When L10 MnPd is calculated with DFT-PBEsol, the magnetic moment per atom is 0.00 μ_B/atom.
When the W-Mn-Mo-Al compound WMnMoAl [F-43m] is calculated with AM05+SOC, the magnetic moment per atom is 0.48 μ_B/atom.
When copper manganese arsenide (CuMnAs) [P4/nmm] ((001) biaxial strain, ε = -3%) is calculated with BLYP (remark: not the ground state), the magnetic moment per atom is 0.75 μ_B/atom.
We ran PBEsol+SOC on Ba1 Ir1 O6 Si1 [P312] and found that its magnetic moment per atom is 0.12 μ_B/atom.
Experimentally, unstrained CoPt (P4/mmm) has a net moment of 1.2 μB/atom. We ran DFT-PBEsol on L10 CoPt (uniaxially strained by +2.4% along [110]) and found that its magnetic moment per atom is 1.12 μ_B/atom.
When the Mn-Fe-Al compound MnFe2Al3 [P4/mmm] is calculated with TM, the magnetic moment per atom is 0.52 μ_B/atom.
When Cr1 Ge1 S2 [R-3m] is calculated with DFT (LDA) (remark: not the ground state), the magnetic moment per atom is 0.68 μ_B/atom.
When the La-Co-Ag compound LaCo2Ag [P4/mmm] is calculated with DFT (r2SCAN) (remark: doubtful: the cells may be in different spin or electronic states, so their differences needn't come from the stated change), the magnetic moment per atom is 0.38 μ_B/atom.
We ran rMGGAC on RuCoAl [Cmcm] and found that its magnetic moment per atom is 0.94 μ_B/atom.
When the V-Au compound VAu [P4/nmm] is calculated with rSCAN, the magnetic moment per atom is 0.49 μ_B/atom.
When the Mn-Rh-Ga compound MnRh2Ga [Fm-3m] (uniaxially strained by -1.5% along [001]) is calculated with HSEsol, the magnetic moment per atom is 1.17 μ_B/atom.
We ran hybrid DFT (HSE06) on Fe2BiSbO8 [Immm] (+2.4% uniaxial strain along [100], other dimensions held) and found that its magnetic moment per atom is 0.00 μ_B/atom.
When the Mn-Fe-Al compound Mn2FeAl [P4/mmm] is calculated with DFT (r2SCAN) (remark: doubtful: it relaxed to a cell whose proportions differ from the given one's by over 8%), the magnetic moment per atom is 2.29 μ_B/atom.
We ran hybrid DFT (HSE06) on the V-Mo-Ru compound VMo3Ru4 [P-6m2] and found that its magnetic moment per atom is 0.19 μ_B/atom.
We ran LDA (VWN) on Cu2NiPt [P4/mmm] (on the lattice of Cu2NiCo) and found that its magnetic moment per atom is 0.00 μ_B/atom.
We ran DFT-PBEsol on Mn4 S3 Te1 [Cm] (in the Cd4S3Te lattice) and found that its magnetic moment per atom is 2.50 μ_B/atom.
When Ba1 Fe1 O6 Se1 [P312] is calculated with PBEsol+SOC, the magnetic moment per atom is 0.22 μ_B/atom.
When the Ti-Ni-Ga compound Ti2NiGa [P4/mmm] (in the Sc2NiGa lattice) is calculated with r2SCAN+rVV10, the magnetic moment per atom is 0.57 μ_B/atom.
We ran r2SCAN+rVV10 on molybdenum bromide (MoBr3) [C2/m] (in the MoCl3 lattice) and found that its magnetic moment per atom is 0.00 μ_B/atom.
Experimentally, unstrained Mn3Ge (D0_22, I4/mmm) has a saturation moment per atom of 0.23 μB (298 K, composition Mn3.4Ge). When Mn3Ge [I4/mmm] (-0.5% biaxial strain in the (100) plane) is calculated with EV93 (remark: not the ground state), the magnetic moment per atom is 1.24 μ_B/atom.
When corundum-type V2O3 ((10-10) biaxial strain, ε = -1.2%) is calculated with DFT (LDA), the magnetic moment per atom is 0.50 μ_B/atom.
We ran DFT (LDA) on Br2 Cl4 Cs2 Ru1 [I4/mmm] and found that its magnetic moment per atom is 0.22 μ_B/atom.
When sodium terbium oxide (NaTbO2) [I41/amd] ((001) biaxial strain, ε = +0.5%) is calculated with HISS, the magnetic moment per atom is 1.50 μ_B/atom.
When francium ruthenium chloride (FrRuCl6) [R-3] is calculated with hybrid DFT (HSE06) (remark: not the ground state), the magnetic moment per atom is 0.38 μ_B/atom.